Simulation summary

Calculations on InGaSeTe (space group R3m) (-3% biaxial strain in the (0001) plane) with SevenNet-0+D3(BJ) (machine-learned potential) yield a lowest zone-center optical phonon frequency (negative if imaginary) of 29.22 cm-1. With TASK, we obtain for HfZr2SnO8 (space group I-42m) (remark: doubtful) a harmonic mean of the directional hole effective masses of 1.719 m0. With rev-vdW-DF2, we obtain for ZrSiCSn (space group P3m1) a density of states within about 0.4 eV of the Fermi energy of 0.460 states/eV per atom. With GFN1-xTB (tight binding), we obtain for alpha-Sn (space group Fd3̄m) (remark: without LO-TO splitting) a top zone-centre optical mode of 215 cm-1. In the lab, Sn (alpha (diamond cubic), Fd-3m) shows a highest zone-centre phonon of 196.7 cm⁻¹ (film, 300 K, Raman mapping). With PBE+U, we obtain for La₂MnNiO₆ (space group P2₁/c) a magnetic moment per atom of 0.50 μB/atom. As measured, it has a net moment of 0.495 μB/atom (roughly, at 5 K, from the saturation magnetisation, on a polycrystal). With DFT (r2SCAN), we obtain for VFeC (space group P3m1) (+1.6% uniaxial strain along [0001]) a density of states within about 0.2 eV of the Fermi energy of 0.714 states/eV per atom, a Fermi-surface average of vF of 2.646 10⁵ m/s, a spin polarisation in the vicinity of the Fermi level of 26.43 % and a maximum atom-resolved spin moment of 1.893 μ_B. With PBE+D3(BJ), we obtain for CuAlI3Br (space group Cm) (at 1 GPa) an electron effective mass m* of 0.57 m0. Calculations on NaLiAl2O4 (space group C2221) with DFT-PBE yield a harmonic mean of the directional hole effective masses of 2.701 m0. With DFT-PBE, we obtain for TiAgAl₂ (space group Fm3̄m) (remark: without LO-TO splitting) a top zone-centre optical mode of 279 cm-1. Calculations on VTaO₄ (space group P4̄m2) (at 4.5 GPa) with DFT-PBEsol yield a maximum atom-resolved spin moment of 1.830 μ_B. Calculations on hcp Ti (-1.6% biaxial strain in the (10-10) plane) with DFT-PBE yield a density of states within about 0.2 eV of the Fermi energy of 1.038 states/eV per atom and a Fermi-surface average of vF of 2.667 10⁵ m/s. Calculations on cubic CsGeI₃ (space group Pm3̄m) with CHGNet 0.3.0 (machine-learned potential) yield a longitudinal wave velocity of the polycrystalline aggregate of 2.386 km s⁻¹, a speed of sound (shear waves, polycrystal) of 0.954 km s⁻¹ and a Debye temperature (elastic) of 91.39 K. With MACE-MPA-0 (machine-learned potential), we obtain for Ca₃SnSe₄ (space group Pmmm) a lowest zone-center optical phonon frequency (negative if imaginary) of 44.47 cm-1. With DFT-PBE, we obtain for HgCuAs (space group P4/nmm) (at 6 GPa) an a-axis lattice constant of 3.855 Å, a unit-cell parameter c of 7.154 Å, a D_calc of 10.59 g/cc, a mean NN distance of 2.476 Å, a minimum first-shell coordination distance d_min of Hg of 2.726 Å and a maximum distance from Hg to its first-shell neighbors of 2.831 Å. With hybrid DFT (HSE06), we obtain for Mg₂CdZnO₄ (space group P4mm) a calculated electronic band gap of 2.19 eV. With MS2, we obtain for InHF₂ (space group P4/mmm) an average volume per atom of 16.3 Å^3/atom.